Calculated properties

SiGe [Amm2, no. 38] by PET-OMat-S (machine-learned potential) (remark: without LO-TO splitting) -> highest optical phonon frequency at Γ 459 1/cm; vs observed: Si0.5Ge0.5 (diamond-type random alloy, Fd-3m): highest zone-centre phonon 490 cm⁻¹ (film, 300 K, Raman scattering)
LuYF2Cl4 [C2, no. 5] by r2SCAN-L -> formation enthalpy -3.07 eV/atom
ZnHg4S4Te [Imm2, no. 44] by DFT (r2SCAN) -> formation enthalpy -0.33 eV/atom
Na3H2F [Immm], at 1.5 GPa by DFT-PBEsol -> lowest q = 0 optical phonon frequency ν_opt (minus sign if imaginary) 149.9 1/cm